Simulation summary

| formula | symmetry | method | bulk modulus [GPa] | expt. |
|---|---|---|---|---|
| calcite-type ScBO₃ | R-3c | r2SCAN | 176 | bulk modulus 166 GPa (synchrotron powder XRD in a diamond anvil cell at room temperature) |
| orthorhombic FeOBr | Pmmn | r2SCAN+U+rVV10 | 44 | - |
| TlMnF6 | P-1 | r2SCAN+U | 25 | - |
| hexagonal LuPdGa | P-62m | r2SCAN | 111 | - |
| triclinic Sr₁₆V₁₂O₃₉ | P1 | r2SCAN+U | 147 | - |
| rhombohedral PbZnF₆ | R-3 | r2SCAN | 26 | - |
| orthorhombic K₂PdAs₂ | Cmcm | r2SCAN+rVV10 | 26 | - |
| rhombohedral MnSiF₆ | R-3 | r2SCAN+U | 27 | - |
| tetragonal Sc₄AsS₃ | I4/mmm | PBEsol | 105 | - |
| rhombohedral Pt₃In₄ | R-3m | r2SCAN | 113 | - |
| CrRh3 | Pm-3m | r2SCAN | 241 | - |
| hexagonal TmMgZn | P-62m | r2SCAN+rVV10 | 64 | - |
| hexagonal ZrFe₆Sn₆ | P6/mmm | r2SCAN | 115 | - |
| tetragonal Rh₄Zn₃As | P4/mmm | PBEsol | 205 | - |
| trigonal SnSiTe₃ | P-31m | r2SCAN+rVV10 | 26 | - |
| beta-B2O3 | Cmc21 | r2SCAN | 174 | bulk modulus 169 GPa (powder, synchrotron X-ray diffraction in a diamond anvil cell) |
| rhombohedral Sb₂TeSe₂ | R3m | r2SCAN+rVV10 | 34 | - |
| cubic Rb₂LiSbCl₆ | Fm-3m | r2SCAN | 24 | - |
| fluoro-tremolite Ca₂Mg₅Si₈O₂₂F₂ | - | r2SCAN | 88 | - |
| trigonal TiMnFe₄ | P-3m1 | r2SCAN | 122 | - |
| Ti2Ni-type Hf₂Co | - | r2SCAN | 142 | - |
| hexagonal NdNi₄Al₆ | P-6m2 | r2SCAN | 130 | - |
| hexagonal MnPtGa | P63/mmc | r2SCAN | 150 | - |
| Ruddlesden-Popper BaLa₂Fe₂O₇ | - | r2SCAN | 159 | - |